revTPSS gives FeCoB2 (P2_1/m) a magnetization M of 0.27 μ_B/atom.

GGA-PBE predicts that In2SbAs (I-42m) has a formation energy per atom of -0.17 eV atom⁻¹.

LDA predicts that WMoS2Se2 (P-6m2) (+0.5% biaxial strain in the (0001) plane) has a computed direct gap Eg,dir of 0.660 eV. As measured, WMoS2Se2 (alloy, P63/mmc) has an optical gap of 1.74 eV (nanostructure, UV-Vis absorbance).

GGA-PBE gives MgCd2Zn3O6 (P3m1) a formation energy per atom of -1.46 eV atom⁻¹.

PBE+D3(BJ) gives WMo3S8 (P-6m2) a directionally averaged hole effective mass (harmonic mean) of 0.710 m_e.

PET-OMat-S (machine-learned potential) predicts that NiAs-type AuSn has a wavenumber of the lowest-lying optical phonon at the Brillouin zone centre (negative if imaginary) of 43.24 cm^-1.

GGA-PBE predicts that CdHgSe2 (P3m1) has a volume of 30.4 Å³/atom.

SevenNet-l3i5 (machine-learned potential) predicts that Mn3Fe9Co4 (Pmmm) (-0.75% [001] uniaxial strain) has a strain energy of 0.085 meV/atom and a σ (uniaxial, tension positive) of -0.330 GPa.

MEAM (force field) predicts that rock-salt TiN (Fm-3m) (+1.6% [001] uniaxial strain) has a strain energy of 4.357 meV/atom and a σ (uniaxial, tension positive) of 8.948 GPa.

PET-MAD-S 1.6 (machine-learned potential) predicts that NbC (Fm-3m) (on the lattice of HfC) has a compression modulus of 237 GPa. Experimentally, unstrained NbC (Fm-3m) has a bulk modulus of 296 GPa.

PET-MAD-S 1.6 (machine-learned potential) predicts that Hf2Mo2CN3 (P-6m2) (+3% uniaxial strain along [11-20]) has a strain energy of 11.24 meV/atom and a σ (uniaxial, tension positive) of 10.69 GPa.

LDA predicts that Na2PtO2 (Immm) (+1.2% (001) biaxial strain) (remark: without LO-TO splitting) has an ω_max(Γ) of 563 cm^-1.

r²SCAN gives Ge2STe (P4/mmm) a volume of 23.5 Å³/atom.

GGA-PBEsol gives TaNbVN3 (P3m1) (+2% uniaxial strain along [1-100]) a computed VBM–CBM gap of 0.00 eV.

WC predicts that NaLaTi2O6 (P4/mmm) (remark: doubtful) has an electron effective mass m* of 0.62 m_e.

PET-OMAD-S (machine-learned potential) gives Zr5CuSn3 (P6_3/mcm) a volume of 20.5 Å³/atom.

LDA predicts that Ge2Al2O5 (P-3m1) (on the lattice of Ge2Ga2O5) has a computed direct gap Eg,dir of 0.935 eV.

GGA-PBE gives ZnSO4 (F-43m) a volume of 20.5 Å³/atom. Experimentally, ZnSO4 (Pnma) has a volume of 11.48 Å³/atom (diffraction).

LDA predicts that InGaS2 (P-6m2) has a wavenumber of the lowest-lying optical phonon at the Brillouin zone centre (negative if imaginary) of 20.65 cm^-1.

GGA-PBEsol predicts that Pb5Sn5S6Te4 (Cm) has a volume of 27.9 Å³/atom.

r²SCAN gives CdAl2CSi (P3m1) (at 3 GPa) a volumetric mass density of 4.093 g/cc, an average nearest-neighbour interatomic distance of 2.221 Å and a Cd-site bond length averaged over the 3 nearest neighbours of 2.808 Å.

GGA-PBEsol gives Na2HPO4 (P2_1) (uniaxial ε_[010] = +1%, ε⊥ = 0) a strain energy of 0.141 meV/atom and a σ (uniaxial, tension positive) of 0.821 GPa.

GGA-PBE predicts that Hf3P2S3 (P-62m) (+2.4% uniaxial strain along [11-20]) has a N(E) within ~0.2 eV of EF of 0.141 states/eV per atom.

HSE predicts that BaPbTi2O6 (Pmm2) (+1.6% (010) biaxial strain) has a computed direct gap Eg,dir of 3.478 eV.